Simulation summary

GGA-PBEsol run on BaTi2Sb2S (P4/mmm), -0.8% uniaxial strain along [001] finished: mean atomic volume = 23.5 Å3/atom
SevenNet-0 (machine-learned potential) run on In2TeS (Ima2) (remark: doubtful: it relaxed to a cell whose proportions differ from the given one's by over 8%) finished: mean atomic volume = 31.5 Å3/atom
GGA-PBEsol run on NaMnP (P4/nmm) finished: mean atomic volume = 16.1 Å3/atom
SevenNet-l3i5 (machine-learned potential) run on tungsten phosphide (P6̄m2) finished: mean atomic volume = 14.5 Å3/atom [observed: WP (Pnma): volume = 14.39 Å³/atom (diffraction)]
GGA-PBE run on BaHf₂O₆Sn (P4/mmm), at 5 GPa finished: mean atomic volume = 14.2 Å3/atom
PET-OMAD-S (machine-learned potential) run on Cd₂HgS₃ (P3m1), +1% biaxial strain in the (0001) plane finished: mean atomic volume = 25.2 Å3/atom
PET-OMAD-S (machine-learned potential) run on N₂O₃Ti₃ (Cmcm) finished: mean atomic volume = 11.3 Å3/atom
r²SCAN run on CN₃NbTa₃ (Cm), at 12 GPa finished: mean atomic volume = 12.7 Å3/atom
rVV10 run on LuMg₆Sc (P6̄m2) finished: mean atomic volume = 23.3 Å3/atom
TPSS run on tetragonal LiO₂Y (I4₁/amd) finished: mean atomic volume = 12.7 Å3/atom [observed: LiO2Y (P21/c): volume = 12.87 Å³/atom (diffraction)]
GGA-PBEsol run on LaLiO₈Te₂ (I4̄) finished: mean atomic volume = 13.3 Å3/atom
GGA-PBE run on MnP-type PtGe (Pnma), -1% uniaxial strain along [010] finished: mean atomic volume = 16.8 Å3/atom [observed: unstrained PtGe (Pnma): volume = 16.08 Å³/atom (diffraction)]
PET-OMat-S (machine-learned potential) run on Hf₃O₈W (Amm2) finished: mean atomic volume = 11.0 Å3/atom
MACE-MPA-0 (machine-learned potential) run on CrMnO₆Y₂ (P6̄m2), -1.2% biaxial strain in the (10-10) plane finished: mean atomic volume = 12.8 Å3/atom
GGA-PBE run on ordered Mg₀.₅Zn₀.₅O (P3m1), P3m1 order with 33% unlike pairs finished: mean atomic volume = 12.3 Å3/atom
GGA-PBEsol run on ordered Sn₀.₂₅Ge₀.₃₇₅Si₀.₃₇₅ (P3m1) finished: mean atomic volume = 24.4 Å3/atom
vdW-DF-C09 run on O₆Pb₂SnZr (P4mm) finished: mean atomic volume = 14.3 Å3/atom
revPBE run on niobium finished: mean atomic volume = 18.5 Å3/atom [observed: volume = 18.56 Å³/atom (diffraction)]
GGA-PBE run on C₂MgY₂ (P6̄m2) finished: mean atomic volume = 18.4 Å3/atom
rev-vdW-DF2 run on hexagonal GeSb4Te7 (P-3m1), +1% biaxial strain in the (0001) plane finished: mean atomic volume = 31.9 Å3/atom
GGA-PBE run on C₂MoSi (P3m1) finished: mean atomic volume = 11.7 Å3/atom
PBE+D3(BJ) run on MoS₂Se₂Ti (P3m1), +0.5% uniaxial strain along [11-20] finished: mean atomic volume = 19.0 Å3/atom
GGA-PBEsol run on Hf₅Si₃ (P6₃/mcm) finished: mean atomic volume = 18.1 Å3/atom
MACE-MPA-0 (machine-learned potential) run on BBiSc₃ (Pm3̄m) finished: mean atomic volume = 20.5 Å3/atom